{"compound": "NiPtH6", "space_group": "R-3", "method": "HSE06 hybrid DFT", "calculated band gap [eV]": 0.00}
{"compound": "TaNb4Mo", "space_group": "No. 65", "system": "uniaxially strained by -2% along [100]", "method": "PET-OMAD-S (machine-learned potential)", "energy relative to the unstrained cell [meV/atom]": 3.064, "uniaxial stress, positive in tension [GPa]": -2.947}
{"compound": "LiGaTe2", "space_group": "P-4m2", "method": "rSCAN", "formation energy [eV/atom]": -0.72}
{"compound": "Sn2F3Br", "space_group": "No. 63", "system": "with the lattice vectors of Sn2F3I", "method": "SOGGA", "mean electronic relative permittivity": 4.051, "long-wavelength refractive index (mean over directions)": 2.013}
{"compound": "scheelite-type ScVO4", "space_group": "No. 88", "system": "(110) in-plane biaxial strain of -1%", "method": "DD-RSH-CAM", "calculated band gap [eV]": 4.95, "lab value": "unstrained ScVO4 (I41/amd): optical gap = 3.49 eV (77 K, lowest band of the luminescence excitation spectrum)"}
{"compound": "fergusonite YNbO4", "space_group": "C2/c", "method": "HSE06 hybrid DFT", "calculated band gap [eV]": 5.23, "lab value": "band gap = 4.55 eV (monoclinic fergusonite, powder, UV-vis diffuse reflectance)"}
{"compound": "KRhTe2", "space_group": "No. 164", "method": "TASK", "hole mass (harmonic mean over directions) [m_e]": 0.980}
{"compound": "Y2Zn3Al", "space_group": "No. 8", "method": "r2SCAN meta-GGA", "density of states within about 0.2 eV of the Fermi level [states/eV per atom]": 0.480, "Drude plasma energy (mean over directions) [eV]": 3.431, "resistivity times mean free path, ρλ (mean over directions) [10⁻¹⁶ Ω m²]": 19.48}
{"compound": "CaAgGeSi2", "space_group": "No. 107", "method": "HSE06 hybrid DFT", "calculated band gap [eV]": 0.00}
{"compound": "SrAg2In", "space_group": "No. 216", "method": "HISS", "lowest optical phonon at the zone centre (negative if imaginary) [cm⁻¹]": 56.50}
{"compound": "Zr6PtIn", "space_group": "Pm-3", "method": "DFT (PBEsol)", "remark": "without LO-TO splitting", "highest zone-center phonon [cm-1]": 236}
{"compound": "PbZn4SeTe4", "space_group": "No. 160", "system": "with the lattice vectors of CdZn4SeTe4", "method": "r²SCANh", "calculated smallest direct gap [eV]": 1.547}
{"compound": "Rh5Sn", "space_group": "No. 155", "method": "rSCAN", "volume [Å³/atom]": 14.7}
{"compound": "HfZr2Cu", "space_group": "No. 123", "method": "r2SCAN meta-GGA", "density of states within about 0.4 eV of the Fermi level [states/eV per atom]": 0.854}
{"compound": "Hf3Se2", "space_group": "No. 139", "system": "uniaxially strained by +0.5% along [110]", "method": "r²SCAN+D3(BJ)", "volume [Å³/atom]": 21.1}
{"compound": "InGa2Al3Se3S3", "space_group": "No. 157", "method": "rVV10", "bulk modulus [GPa]": 32}
{"compound": "Mg2ScZn6", "space_group": "No. 191", "method": "SevenNet-l3i5 (machine-learned potential)", "volume [Å³/atom]": 17.4}
{"compound": "Pd2Te2SeS", "space_group": "No. 6", "method": "DFT (PBEsol)", "remark": "without LO-TO splitting", "highest zone-center phonon [cm-1]": 242}
{"compound": "BaLuTe2", "space_group": "No. 166", "method": "DFT (PBEsol)", "density of states within about 0.2 eV of the Fermi level [states/eV per atom]": 0.429, "mean Fermi velocity [10⁵ m/s]": 6.032, "shear modulus (Hill average) [GPa]": 26.29, "Young's modulus (Hill average) [GPa]": 66.97, "elastic constant C11 [GPa]": 80.55, "elastic constant C12 [GPa]": 23.38}
{"compound": "Cd2HgZnSe3S", "space_group": "No. 25", "system": "(001) in-plane biaxial strain of +1.2%", "method": "r2SCAN meta-GGA", "remark": "without LO-TO splitting", "highest zone-center phonon [cm-1]": 265}
{"compound": "Mo2SiP", "space_group": "No. 99", "method": "HSE12s", "calculated band gap [eV]": 0.00}
{"compound": "kesterite Ag2ZnSiS4", "system": "uniaxially strained by +0.8% along [110]", "method": "HISS", "volume [Å³/atom]": 20.9}
{"compound": "NbWSe2Te2", "space_group": "P3m1", "method": "DFT-LDA", "density of states within about 0.2 eV of the Fermi level [states/eV per atom]": 0.568}
{"compound": "TaW3Mo4", "space_group": "No. 47", "system": "(100) plane strained biaxially by +1.5%, remaining dimensions unchanged", "method": "LAK", "density of states within about 0.2 eV of the Fermi level [states/eV per atom]": 0.461}